Simulation summary

According to GGA-PBE, Zn substituting for Al (6-fold site) in Ga2Al2SiO8 (space group Cm) (1 in 4) has a highest spin moment of any atom of 0.163 Bohr magnetons.

According to MACE-MPA-0 (machine-learned potential), orthorhombic TiVO4 (space group Pnc2) has a maximum zone-centre vibrational frequency of the computational cell of 714.9 cm⁻¹.

At the PET-OMat-S (machine-learned potential) level, rhombohedral Ag2Au3Bi (space group R32) shows a bulk modulus B of 93 GPa.

According to MACE-MPA-0+D3(BJ) (machine-learned potential), monoclinic SnPtS2Se2 (space group Pm) has a shear modulus (VRH average) of 22.89 GPa, an isotropic Young's modulus in the Voigt–Reuss–Hill (VRH) scheme of 58.51 GPa and a Poisson's ratio (Hill) of 0.278.

At the HSEsol level, monoclinic ZrSnS4 (space group P2/m) shows a calculated lowest direct band-gap energy E_dir of 1.210 eV.

According to PET-OMat-S+D3(BJ) (machine-learned potential), Al4SbAs3 (space group P-43m) has a shear modulus (VRH average) of 34.99 GPa, an isotropic Young's modulus in the Voigt–Reuss–Hill (VRH) scheme of 89.47 GPa, a maximum zone-centre vibrational frequency of the computational cell of 385.9 cm⁻¹ and a mixing energy relative to AlSb and AlAs in the F-43m structure of 24.82 meV atom⁻¹.

According to vdW-DF-cx, the (11-20) surface of AlB2-type MgB2 (space group P6/mmm) (9.1 Å film) (remark: doubtful: it includes the strain energy of another functional's geometry) has a surface formation energy of 2.95 J/m2.

According to PET-OMat-S+D3(BJ) (machine-learned potential), trigonal PtS2 (space group P-3m1) has an average volume per atom of 17.2 Å3/atom. Experiment gives it a volume of 18.26 Å³/atom (diffraction).

At the GGA-PBE level, the (100) surface of In2GaPAs2 (space group Imm2) (8.4 Å film) shows a calculated lowest direct band-gap energy E_dir of 0.991 eV.

At the r²SCAN level, TaWTe4 (space group Pmn21) shows a N(E) within ~0.4 eV of E_F of 0.345 states/eV per atom.

At the HSE06@PBE level, a sheet of ordered Sn0.5Ge0.5S2 shows an electron affinity χ of 5.24 eV.

At the GGA-PBE level, the (100) facet of tetragonal Cu2Zn (space group I4/mmm) (film thickness 3.9 Å) (remark: doubtful: it includes the strain energy of another functional's geometry) shows a surface formation energy of 1.36 J/m2.